First-principles data

- MgPd2Sn in Fm-3m, cubic: DFT (r2SCAN) phonon-limited resistivity at 300 K along the best direction in r2SCAN 10.11 μΩ cm, ratio of the highest to the lowest resistivity by direction in r2SCAN 1, phonon-limited resistivity at 77 K by Ziman's formula 2.15 μΩ cm, rise of the phonon-limited resistivity with temperature at 300 K in r2SCAN 0.344 % per K, Drude lifetime of the electrons at 300 K in r2SCAN 8.5 fs, plasma energy in r2SCAN 7.56 eV
- Hf2Si in I4/mcm, tetragonal: DFT (r2SCAN) phonon-limited resistivity at 300 K along the best direction in r2SCAN 13.82 μΩ cm, ratio of the highest to the lowest resistivity by direction in r2SCAN 2.47, phonon-limited resistivity at 77 K by Ziman's formula in r2SCAN 3.58 μΩ cm, rise of the phonon-limited resistivity with temperature at 300 K 0.367 % per K, Drude lifetime of the electrons at 300 K in r2SCAN 16.7 fs, plasma energy in r2SCAN 3.57 eV
- Rh3InPbS2 in R-3m, rhombohedral: DFT (r2SCAN) phonon-limited resistivity at 300 K along the best direction in r2SCAN 63.10 μΩ cm
- LaZn2P2 in P-3m1, trigonal: DFT (r2SCAN) phonon-limited resistivity at 300 K along the best direction in r2SCAN 35.20 μΩ cm
- LiCu2Al in Fm-3m: DFT (r2SCAN) phonon-limited resistivity at 300 K along the best direction in r2SCAN 4.27 μΩ cm, ratio of the highest to the lowest resistivity by direction in r2SCAN 1, phonon-limited resistivity at 77 K by Ziman's formula in r2SCAN 0.64 μΩ cm, rise of the phonon-limited resistivity with temperature at 300 K 0.38 % per K, Drude lifetime of the electrons at 300 K in r2SCAN 15.0 fs, plasma energy in r2SCAN 8.74 eV
- CsPdPb in P21/m, monoclinic: DFT (r2SCAN) phonon-limited resistivity at 300 K along the best direction in r2SCAN 29.39 μΩ cm, ratio of the highest to the lowest resistivity by direction in r2SCAN 61.92, phonon-limited resistivity at 77 K by Ziman's formula in r2SCAN 14.89 μΩ cm, rise of the phonon-limited resistivity with temperature at 300 K in r2SCAN 0.337 % per K, Drude lifetime of the electrons at 300 K in r2SCAN 10.4 fs, plasma energy in r2SCAN 2.74 eV
- Zr3NiO in Cmcm: DFT (r2SCAN) phonon-limited resistivity at 300 K along the best direction in r2SCAN 50.33 μΩ cm
- L12 TiPd3 in Pm-3m, cubic: DFT (r2SCAN) phonon-limited resistivity at 300 K along the best direction in r2SCAN 12.84 μΩ cm, ratio of the highest to the lowest resistivity by direction in r2SCAN 1, phonon-limited resistivity at 77 K by Ziman's formula in r2SCAN 1.78 μΩ cm, rise of the phonon-limited resistivity with temperature at 300 K in r2SCAN 0.37 % per K, Drude lifetime of the electrons at 300 K in r2SCAN 53.1 fs, plasma energy in r2SCAN 2.68 eV
- Ca2Pd2Zn in Immm, orthorhombic: DFT (r2SCAN) phonon-limited resistivity at 300 K along the best direction in r2SCAN 6.34 μΩ cm, ratio of the highest to the lowest resistivity by direction in r2SCAN 1.92, phonon-limited resistivity at 77 K by Ziman's formula in r2SCAN 1.69 μΩ cm, rise of the phonon-limited resistivity with temperature at 300 K in r2SCAN 0.351 % per K, Drude lifetime of the electrons at 300 K in r2SCAN 19.7 fs, plasma energy in r2SCAN 5.22 eV
- CaGa2 in P63/mmc, hexagonal: DFT (r2SCAN) phonon-limited resistivity at 300 K along the best direction in r2SCAN 25.82 μΩ cm, ratio of the highest to the lowest resistivity by direction in r2SCAN 2.13, phonon-limited resistivity at 77 K by Ziman's formula in r2SCAN 4.86 μΩ cm, rise of the phonon-limited resistivity with temperature at 300 K in r2SCAN 0.36 % per K, Drude lifetime of the electrons at 300 K in r2SCAN 42.6 fs, plasma energy in r2SCAN 1.91 eV
- HfSiSe in P4/nmm, tetragonal: DFT (r2SCAN) phonon-limited resistivity at 300 K along the best direction in r2SCAN 10.27 μΩ cm, ratio of the highest to the lowest resistivity by direction in r2SCAN 10.77, phonon-limited resistivity at 77 K by Ziman's formula in r2SCAN 1.94 μΩ cm, rise of the phonon-limited resistivity with temperature at 300 K in r2SCAN 0.394 % per K, Drude lifetime of the electrons at 300 K in r2SCAN 26.9 fs, plasma energy in r2SCAN 3.51 eV
- YNi in Cmcm, orthorhombic: DFT (r2SCAN) phonon-limited resistivity at 300 K along the best direction in r2SCAN 18.94 μΩ cm, ratio of the highest to the lowest resistivity by direction in r2SCAN 2.42, phonon-limited resistivity at 77 K by Ziman's formula in r2SCAN 4.73 μΩ cm, rise of the phonon-limited resistivity with temperature at 300 K in r2SCAN 0.35 % per K, Drude lifetime of the electrons at 300 K in r2SCAN 10.5 fs, plasma energy in r2SCAN 4.31 eV
- SrPtSb in P-6m2, hexagonal: DFT (r2SCAN) phonon-limited resistivity at 300 K along the best direction in r2SCAN 18.69 μΩ cm
- CaRh2 in Fd-3m, cubic: DFT (r2SCAN) phonon-limited resistivity at 300 K along the best direction in r2SCAN 74.87 μΩ cm, ratio of the highest to the lowest resistivity by direction in r2SCAN 1, phonon-limited resistivity at 77 K by Ziman's formula in r2SCAN 14.96 μΩ cm, rise of the phonon-limited resistivity with temperature at 300 K in r2SCAN 0.346 % per K, Drude lifetime of the electrons at 300 K in r2SCAN 2.8 fs, plasma energy in r2SCAN 4.79 eV
- LiCu2Ge in Fm-3m, cubic: DFT (r2SCAN) phonon-limited resistivity at 300 K along the best direction in r2SCAN 7.22 μΩ cm, ratio of the highest to the lowest resistivity by direction in r2SCAN 1, phonon-limited resistivity at 77 K by Ziman's formula 1.31 μΩ cm, rise of the phonon-limited resistivity with temperature at 300 K in r2SCAN 0.358 % per K, Drude lifetime of the electrons at 300 K in r2SCAN 11.4 fs, plasma energy in r2SCAN 7.71 eV
- K2Li5Sb2 in P-3m1, trigonal: DFT (r2SCAN) phonon-limited resistivity at 300 K along the best direction in r2SCAN 29.54 μΩ cm, ratio of the highest to the lowest resistivity by direction in r2SCAN 28.28, phonon-limited resistivity at 77 K by Ziman's formula in r2SCAN 9.20 μΩ cm, rise of the phonon-limited resistivity with temperature at 300 K in r2SCAN 0.348 % per K, Drude lifetime of the electrons at 300 K in r2SCAN 43.7 fs, plasma energy in r2SCAN 1.60 eV
- MgRh2Ge in Fm-3m, cubic: DFT (r2SCAN) phonon-limited resistivity at 300 K along the best direction in r2SCAN 9.64 μΩ cm
- ThRh2B2 in I4/mmm: DFT (r2SCAN) phonon-limited resistivity at 300 K along the best direction in r2SCAN 7.44 μΩ cm, ratio of the highest to the lowest resistivity by direction in r2SCAN 3.36, phonon-limited resistivity at 77 K by Ziman's formula in r2SCAN 2.12 μΩ cm, rise of the phonon-limited resistivity with temperature at 300 K in r2SCAN 0.393 % per K, Drude lifetime of the electrons at 300 K in r2SCAN 16.4 fs, plasma energy in r2SCAN 4.62 eV
- Zr6RuSb2 in P-62m, hexagonal: DFT (r2SCAN) phonon-limited resistivity at 300 K along the best direction in r2SCAN 61.17 μΩ cm, ratio of the highest to the lowest resistivity by direction in r2SCAN 4.06, phonon-limited resistivity at 77 K by Ziman's formula in r2SCAN 23.70 μΩ cm, rise of the phonon-limited resistivity with temperature at 300 K in r2SCAN 0.35 % per K, Drude lifetime of the electrons at 300 K in r2SCAN 4.5 fs, plasma energy in r2SCAN 2.99 eV
- YCu2Si2 in I4/mmm, tetragonal: DFT (r2SCAN) phonon-limited resistivity at 300 K along the best direction in r2SCAN 9.26 μΩ cm, ratio of the highest to the lowest resistivity by direction in r2SCAN 1.07, phonon-limited resistivity at 77 K by Ziman's formula 1.22 μΩ cm, rise of the phonon-limited resistivity with temperature at 300 K in r2SCAN 0.388 % per K, Drude lifetime of the electrons at 300 K in r2SCAN 19.4 fs, plasma energy in r2SCAN 5.10 eV
- NiSi2 in Fm-3m: DFT (r2SCAN) phonon-limited resistivity at 300 K along the best direction in r2SCAN 11.69 μΩ cm, ratio of the highest to the lowest resistivity by direction in r2SCAN 1, phonon-limited resistivity at 77 K by Ziman's formula in r2SCAN 1.43 μΩ cm, rise of the phonon-limited resistivity with temperature at 300 K 0.39 % per K, Drude lifetime of the electrons at 300 K in r2SCAN 14.6 fs, plasma energy in r2SCAN 5.36 eV [experiment: plasma energy 4.6 eV]
- Y3V2N6 in I4/mmm, tetragonal: DFT (r2SCAN) phonon-limited resistivity at 300 K along the best direction in r2SCAN 40.55 μΩ cm, ratio of the highest to the lowest resistivity by direction in r2SCAN 11.23, phonon-limited resistivity at 77 K by Ziman's formula in r2SCAN 5.62 μΩ cm, rise of the phonon-limited resistivity with temperature at 300 K in r2SCAN 0.438 % per K, Drude lifetime of the electrons at 300 K in r2SCAN 10.3 fs, plasma energy in r2SCAN 2.85 eV
- MgPtTe in F-43m, cubic: DFT (r2SCAN) phonon-limited resistivity at 300 K along the best direction in r2SCAN 42.54 μΩ cm, ratio of the highest to the lowest resistivity by direction in r2SCAN 1, phonon-limited resistivity at 77 K by Ziman's formula in r2SCAN 8.22 μΩ cm, rise of the phonon-limited resistivity with temperature at 300 K in r2SCAN 0.35 % per K, Drude lifetime of the electrons at 300 K in r2SCAN 18.7 fs, plasma energy in r2SCAN 2.48 eV
- SmPt3B in P4mm: DFT (r2SCAN) phonon-limited resistivity at 300 K along the best direction in r2SCAN 7.70 μΩ cm
- PtGaO2 in R-3m: DFT (r2SCAN) phonon-limited resistivity at 300 K along the best direction in r2SCAN 3.99 μΩ cm, ratio of the highest to the lowest resistivity by direction in r2SCAN 120.59, phonon-limited resistivity at 77 K by Ziman's formula in r2SCAN 1.16 μΩ cm, rise of the phonon-limited resistivity with temperature at 300 K in r2SCAN 0.354 % per K, Drude lifetime of the electrons at 300 K 40.0 fs, plasma energy in r2SCAN 4.53 eV
- YbNi2P2 in I4/mmm, tetragonal: DFT (r2SCAN) phonon-limited resistivity at 300 K along the best direction in r2SCAN 7.61 μΩ cm, ratio of the highest to the lowest resistivity by direction in r2SCAN 1.85, phonon-limited resistivity at 77 K by Ziman's formula in r2SCAN 1.42 μΩ cm, rise of the phonon-limited resistivity with temperature at 300 K in r2SCAN 0.38 % per K, Drude lifetime of the electrons at 300 K 25.3 fs, plasma energy in r2SCAN 4.20 eV
- SrMg2Ga2 in I4/mmm, tetragonal: DFT (r2SCAN) phonon-limited resistivity at 300 K along the best direction in r2SCAN 9.91 μΩ cm, ratio of the highest to the lowest resistivity by direction in r2SCAN 1.87, phonon-limited resistivity at 77 K by Ziman's formula in r2SCAN 2.42 μΩ cm, rise of the phonon-limited resistivity with temperature at 300 K in r2SCAN 0.358 % per K, Drude lifetime of the electrons at 300 K in r2SCAN 12.8 fs, plasma energy in r2SCAN 5.16 eV
- rock-salt ZrC in Fm-3m: DFT (r2SCAN) phonon-limited resistivity at 300 K along the best direction in r2SCAN 18.17 μΩ cm, ratio of the highest to the lowest resistivity by direction in r2SCAN 1, phonon-limited resistivity at 77 K by Ziman's formula in r2SCAN 0.92 μΩ cm, rise of the phonon-limited resistivity with temperature at 300 K in r2SCAN 0.50 % per K, Drude lifetime of the electrons at 300 K in r2SCAN 25.9 fs, plasma energy in r2SCAN 3.22 eV
- ThBeGe in P-6m2: DFT (r2SCAN) phonon-limited resistivity at 300 K along the best direction in r2SCAN 15.07 μΩ cm, ratio of the highest to the lowest resistivity by direction in r2SCAN 1.32, phonon-limited resistivity at 77 K by Ziman's formula in r2SCAN 2.20 μΩ cm, rise of the phonon-limited resistivity with temperature at 300 K in r2SCAN 0.388 % per K, Drude lifetime of the electrons at 300 K in r2SCAN 39.2 fs, plasma energy in r2SCAN 2.76 eV
- RhCuBe2 in Fm-3m, cubic: DFT (r2SCAN) phonon-limited resistivity at 300 K along the best direction in r2SCAN 7.52 μΩ cm, ratio of the highest to the lowest resistivity by direction in r2SCAN 1, phonon-limited resistivity at 77 K by Ziman's formula in r2SCAN 0.89 μΩ cm, rise of the phonon-limited resistivity with temperature at 300 K 0.41 % per K, Drude lifetime of the electrons at 300 K in r2SCAN 11.8 fs, plasma energy in r2SCAN 7.42 eV
- CaNiSi3 in I4mm, tetragonal: DFT (r2SCAN) phonon-limited resistivity at 300 K along the best direction in r2SCAN 16.31 μΩ cm, ratio of the highest to the lowest resistivity by direction in r2SCAN 1.65, phonon-limited resistivity at 77 K by Ziman's formula 1.97 μΩ cm, rise of the phonon-limited resistivity with temperature at 300 K in r2SCAN 0.40 % per K, Drude lifetime of the electrons at 300 K in r2SCAN 10.9 fs, plasma energy in r2SCAN 4.89 eV
- ThCoSn in P-62m, hexagonal: DFT (r2SCAN) phonon-limited resistivity at 300 K along the best direction in r2SCAN 38.78 μΩ cm, ratio of the highest to the lowest resistivity by direction in r2SCAN 2.51, phonon-limited resistivity at 77 K by Ziman's formula in r2SCAN 13.21 μΩ cm, rise of the phonon-limited resistivity with temperature at 300 K in r2SCAN 0.345 % per K, Drude lifetime of the electrons at 300 K 17.6 fs, plasma energy in r2SCAN 2.08 eV